Computed values

When TiAg5 (Cmmm) (same cell size and shape as MnAg5) is calculated with r²SCAN+rVV10, the density of states N(E) averaged over approximately E_F ± 0.2 eV is 0.532 states/eV per atom, the spin polarisation near the Fermi level is 21.51 % and the maximum local spin moment is 1.263 μ_B. We ran LDA on Ti2Co3Ir (R-3m) (strained +1.12% in shear between [11-20] and [0001]) and found that its density of states N(E) averaged over approximately E_F ± 0.2 eV is 1.412 states/eV per atom. We ran TM on SrMgAg2In2 (P-3m1) (+0.5% biaxial strain in the (0001) plane) and found that its density of states N(E) averaged over approximately E_F ± 0.2 eV is 0.433 states/eV per atom, its strain energy per atom is 0.381 meV atom⁻¹ and its mean in-plane stress σ_∥ (positive = tensile) is 0.641 GPa. When CoPdN3 (R3c) is calculated with PBEsol, the density of states N(E) averaged over approximately E_F ± 0.2 eV is 0.531 states/eV per atom. When TaCoGe2 (P4/nmm) (same cell size and shape as HfCoGe2) is calculated with LDA, the density of states N(E) averaged over approximately E_F ± 0.2 eV is 0.607 states/eV per atom. When La2CoCuO6 (R-3) is calculated with r2SCAN (remark: doubtful), the density of states N(E) averaged over approximately E_F ± 0.2 eV is 0.492 states/eV per atom and the spin polarisation near the Fermi level is -50.14 %. When GdScSi (I4/mmm) (biaxially strained by +4.5% in the (001) plane, cell otherwise fixed) is calculated with r2SCAN, the density of states N(E) averaged over approximately E_F ± 0.2 eV is 0.452 states/eV per atom, the spin polarisation near the Fermi level is 66.77 % and the maximum local spin moment is 7.012 μ_B. When Sb2S2Te (I4/mmm) is calculated with SCAN+rVV10, the density of states N(E) averaged over approximately E_F ± 0.2 eV is 0.260 states/eV per atom. We ran HSE06 on manganese aluminum boride MAB phase (biaxially strained by +2.4% in the (001) plane, cell otherwise fixed) (remark: doubtful: the cell isn't fully relaxed) and found that its density of states N(E) averaged over approximately E_F ± 0.2 eV is 0.118 states/eV per atom, its spin polarisation near the Fermi level is 66.99 %, its maximum local spin moment is 0.640 μ_B, its strain energy per atom is 27.00 meV atom⁻¹ and its mean in-plane stress σ_∥ (positive = tensile) is 16.11 GPa. Measurements on unstrained Mn2AlB2 (Cmmm) find an ordered moment of 0.71 μB (for Mn, at 1.6 K, by neutron diffraction). When Sc2SbTe (Pmmn) (same cell size and shape as Sc2SbSe) is calculated with r2SCAN, the density of states N(E) averaged over approximately E_F ± 0.2 eV is 0.420 states/eV per atom, the Hill-averaged shear modulus G_H is 51.91 GPa, the isotropic Young's modulus in the Voigt–Reuss–Hill (VRH) scheme is 133.2 GPa, the ν_VRH is 0.282, the aggregate compressional wave velocity V_P is 5.332 km/s and the transverse sound velocity v_t of the polycrystalline aggregate is 2.936 km/s. We ran HSE06 on Hf5C3P2 (R-3m) and found that its density of states N(E) averaged over approximately E_F ± 0.2 eV is 0.237 states/eV per atom. When WHfSiGe3 (C2) is calculated with r²SCAN+rVV10, the density of states N(E) averaged over approximately E_F ± 0.2 eV is 0.217 states/eV per atom. We ran LDA on Ru2Ga2Ge (P-3m1) (same cell size and shape as Co2Ga2Ge) and found that its density of states N(E) averaged over approximately E_F ± 0.2 eV is 0.416 states/eV per atom. When VRh2 (I4/mmm) (same cell size and shape as CrRh2) is calculated with HSE06, the density of states N(E) averaged over approximately E_F ± 0.2 eV is 0.631 states/eV per atom, the avg. Fermi velocity v_F is 6.462 10⁵ m/s, the Hill-averaged shear modulus G_H is 114.1 GPa, the isotropic Young's modulus in the Voigt–Reuss–Hill (VRH) scheme is 306.7 GPa, the elastic stiffness coefficient c11 is 576.6 GPa and the elastic stiffness coefficient c12 is 163.4 GPa. We ran rVV10 on WTe3 (Cmcm) (+5.4% shear strain between [001] and [100]) and found that its density of states N(E) averaged over approximately E_F ± 0.2 eV is 0.449 states/eV per atom, its strain energy per atom is 12.07 meV atom⁻¹ and its shearing stress (τ) is 2.637 GPa. When LaTa2Si2C (P4/mmm) is calculated with r²SCAN+rVV10, the density of states N(E) averaged over approximately E_F ± 0.2 eV is 0.523 states/eV per atom. We ran PBEsol on IrCo3 (Imm2) (-0.8% isotropic strain within the (001) plane) and found that its density of states N(E) averaged over approximately E_F ± 0.2 eV is 1.139 states/eV per atom, its avg. Fermi velocity v_F is 2.687 10⁵ m/s, its spin polarisation near the Fermi level is -7.84 %, its maximum local spin moment is 1.625 μ_B, its strain energy per atom is 2.589 meV atom⁻¹ and its mean in-plane stress σ_∥ (positive = tensile) is -4.266 GPa. We ran BLYP on MoWCo4Ni2 (Cmmm) (-2.4% isotropic strain within the (010) plane) and found that its density of states N(E) averaged over approximately E_F ± 0.2 eV is 1.126 states/eV per atom. We ran PBEsol on B2 indium monotelluride (at 3 GPa) and found that its density of states N(E) averaged over approximately E_F ± 0.2 eV is 0.627 states/eV per atom and its avg. Fermi velocity v_F is 8.288 10⁵ m/s. When TlBi2 (P6/mmm) is calculated with r²SCAN+D3(BJ), the density of states N(E) averaged over approximately E_F ± 0.2 eV is 0.456 states/eV per atom and the avg. Fermi velocity v_F is 10.84 10⁵ m/s. We ran WC on Cd3SeTe2 (I4/mmm) and found that its density of states N(E) averaged over approximately E_F ± 0.2 eV is 0.382 states/eV per atom. We ran HSE06 on MnFe5Al4 (P4/mmm) and found that its density of states N(E) averaged over approximately E_F ± 0.2 eV is 0.250 states/eV per atom, its spin polarisation near the Fermi level is -6.43 % and its maximum local spin moment is 3.381 μ_B. We ran PBEsol on AgCo4 (I4/m) (-3% isotropic strain within the (001) plane) and found that its density of states N(E) averaged over approximately E_F ± 0.2 eV is 0.966 states/eV per atom, its spin polarisation near the Fermi level is -67.63 %, its maximum local spin moment is 1.632 μ_B, its magneto-crystalline anisotropy energy per atom (positive values indicate an easy axis) is 0.046 meV atom⁻¹, its E_MCA/V (easy axis positive) is 0.645 MJ/m³ and its orbital moment m_orb of the most strongly magnetic element is 0.078 μ_B. When SnPdTe3Se (P3m1) (-0.75% isotropic strain within the (0001) plane) is calculated with vdW-DF2, the density of states N(E) averaged over approximately E_F ± 0.2 eV is 0.444 states/eV per atom.